1. MnPt7Ge2Bi2 (I4/mmm, tetragonal): PBEsol+DMFT largest lasting moment of a d shell in the paramagnet 3.866 μB, largest instantaneous moment of a d shell 3.980 μB
2. Hf3Ti7Ga3Sb3 (P-62m), neutral Sb-on-Hf antisite, 32-atom cell: r2SCAN+SOC density of states within about 0.4 eV of the Fermi level 0.756 states/eV per atom
3. cubic BaZrO3, substitutional W on the Zr site, 1 out of 8: PBEsol (remark: doubtful: the moment doesn't fit the electron count, so bands are partly filled on this k-mesh) calculated widest gap near the Fermi level 2.468 eV, calculated gap between filled and empty levels 0.000 eV; vs experimental value: undoped BaZrO3 (Pm-3m): band gap 5.02 eV (powder, diffuse reflectance)
4. 1T-SnSSe: optB88-vdW calculated widest gap near the Fermi level 0.718 eV, calculated gap between filled and empty levels 0.718 eV; vs experimental value: SnSSe (alloy, P-3m1): band gap 1.59 eV (nanostructure, diffuse reflectance)